## In3GaAl2N6 (P3m1), +2.4% biaxial strain in the (0001) plane, other dimensions held
HSE06 hybrid DFT results
lowest optical phonon frequency at Γ (imaginary shown as negative): 59.98 1/cm

## layered LiCoO2
r2SCAN meta-GGA results
lowest optical phonon frequency at Γ (imaginary shown as negative): 248.4 1/cm
isotropic average of the lattice thermal conductivity tensor at room temperature: 32.43 W/(m·K)
lattice thermal conductivity κ$_{⊥}$ (normal to c) at room temperature: 44.17 W/(m·K)
c-axis lattice thermal conductivity at room temperature: 8.956 W/(m·K)
mean phonon thermal conductivity κ$_{ph}$ at room temperature, excluding phonon-isotope scattering: 33.14 W/(m·K)
measured: thermal conductivity = 4 W/(m K) (polycrystal, 280 K, steady-state)

## InAlPSb (R3m), -2.4% biaxial strain in the (0001) plane
MVS results
calculated minimum direct band gap: 0.529 eV

## Mg$_{3}$SnO (Pm-3m, #221)
GGA-PBEsol results
lowest optical phonon frequency at Γ (imaginary shown as negative): 156.1 1/cm